* ZrTiPd$_6$ [P6$_3$/mmc, No. 194]: DFT-PBEsol mean atomic volume 15.1 Å3/atom
* Ca3MgS2O2 [Cmmm]: vdW-DF-cx mean atomic volume 17.8 Å3/atom
* Pd3PtP2Te6 [P-3m1]: DFT-PBEsol mean atomic volume 22.2 Å3/atom
* MgHfO$_3$ [R-3, No. 148]: DFT-PBEsol mean atomic volume 11.4 Å3/atom
* Sr$_2$BiSbO$_4$BrCl [Pm, No. 6]: DFT-r2SCAN mean atomic volume 22.2 Å3/atom
* Mn2GaGe [I4mm]: MACE-MPA-0 (machine-learned potential) mean atomic volume 13.7 Å3/atom
* Ni$_6$InPdSn$_3$Sb [Pmm2, No. 25]: PET-OMat-S (machine-learned potential) mean atomic volume 17.0 Å3/atom
* Zr$_2$AlN [R-3m, No. 166]: DFT-r2SCAN mean atomic volume 16.4 Å3/atom
* Rb2MnI6 [Fm-3m]: DFT-r2SCAN mean atomic volume 40.6 Å3/atom
* Ba2ZrTiO6 [Fm-3m]: AM05 mean atomic volume 13.6 Å3/atom
* Nb [Fd-3m, No. 227]: DFT-PBEsol mean atomic volume 18.2 Å3/atom; vs experiment: Nb (Im-3m): volume 18.07 Å³/atom (diffraction)
* Pt$_5$Ge [C2/m, No. 12]: DFT-r2SCAN mean atomic volume 15.3 Å3/atom